First-principles data

1. GeSi15 in Amm2, +0.5% biaxial strain in the (010) plane: r2SCAN longest distance from Ge to its first shell of neighbours 2.402 Å, strain normal to the (010) plane -0.229 %
2. wurtzite BAs in P63mc: PBEsol theoretical smallest direct gap 2.130 eV [lab value: BAs (zinc blende, F-43m): smallest direct gap = 4.12 eV (300 K, spectroscopic ellipsometry)]